Simulation summary

At the GW (G0W0 from r2SCAN) level, 27R-SiC (space group R3m) (-1.5% uniaxial strain along [1-100]) shows a calculated smallest direct gap of 4.148 eV. In experiments on unstrained SiC (3C, F-43m), the smallest direct gap is 6.0 eV (298 K). According to r2SCAN+rVV10, AlPSiS (space group P3m1) (lattice parameters set to AlAsSiS values) has a calculated smallest direct gap of 2.244 eV. At the GGA-PBEsol level, Na2SrPbCl6 (space group R3) (applied [11-20]–[1-100] shear of +1.12%) shows a calculated smallest direct gap of 4.298 eV. According to HSE06, ordered In0.5Al0.5P0.5As0.5 (space group P-4m2) has a calculated smallest direct gap of 1.947 eV. According to PBE0, ordered PbS0.25Se0.5Te0.25 (space group R3m) (pressurized to 6 GPa) has a calculated smallest direct gap of 1.067 eV. According to CAM-B3LYP+SOC, Ag2HgSnSTe3 (space group Cm) has a calculated smallest direct gap of 2.534 eV. According to DD-PBE0, ZnTa2O6 (zinc tantalate) (space group Imm2) has a calculated smallest direct gap of 4.800 eV. Experimentally, ZnTa2O6 (Pbcn) has a band gap of 4.36 eV. According to HSE06, BaPbO3 (barium metaplumbate) (space group R-3) has a calculated smallest direct gap of 3.156 eV. According to HSEsol, Cu2ZnSnSeTe3 (space group Cm) (+1% biaxial strain parallel to (001)) (remark: doubtful) has a calculated smallest direct gap of 0.543 eV. According to DD-r2SCANH+SOC, CuCdAlSe3 (space group Cm) has a calculated smallest direct gap of 1.533 eV. According to HSE06, zircon-type LuVO4 (space group I41/amd) (+2.4% uniaxial strain along [001], other dimensions held) has a calculated smallest direct gap of 4.395 eV. Experiment gives unstrained LuVO4 (I41/amd) a band gap of 3.79 eV (normal-incidence reflectance maximum). According to HSE06, Be3ZnSe4 (space group P-43m) (pressurized to 4 GPa) has a calculated smallest direct gap of 3.491 eV. At the GLLB-SC level, Ca2ZrSnN4 (space group P2/m) (at 4 GPa) shows a calculated smallest direct gap of 2.892 eV. At the DD-r2SCANH+SOC level, Sc2O3 (scandium oxide) (space group R-3) shows a calculated smallest direct gap of 6.987 eV. When Sc2O3 (Ia-3) is measured, the band gap is 5.9 eV (single crystal). According to HSEsol, Ga3As2Sb (space group Pmn21) (on the lattice of Al3As2Sb) has a calculated smallest direct gap of 0.547 eV. At the DD-r2SCANH level, ordered ScBr2I0.5Cl0.5 (space group Cm) shows a calculated smallest direct gap of 5.124 eV. At the LDA level, ordered Sc0.5Al0.5N (space group R-3m) (pressurized to 4 GPa) shows a calculated smallest direct gap of 2.421 eV. At the HSE06 level, CaO2 (space group Cmcm) (-3% biaxial strain in the (001) plane) shows a calculated smallest direct gap of 5.283 eV, an energy relative to the unstrained cell of 15.04 meV/atom and a mean in-plane stress, positive in tension of -5.752 GPa. According to HSE06, antiperovskite Ca3SnO has a calculated smallest direct gap of 0.430 eV. According to rVV10, HfZrTiO6 (space group P3m1) has a calculated smallest direct gap of 2.233 eV. At the DD-PBE0 level, Sr4S3O (space group C2/m) shows a calculated smallest direct gap of 3.998 eV. According to r²SCAN, Ca3Se2Te (space group P-3m1) has a calculated smallest direct gap of 2.764 eV. According to HSE06, In5GaP5As (space group P3m1) (-2% biaxial strain parallel to (11-20)) has a calculated smallest direct gap of 0.914 eV. At the HSE06 level, SrHOI (space group P6_3mc) (pressurized to 1.5 GPa) shows a calculated smallest direct gap of 4.779 eV.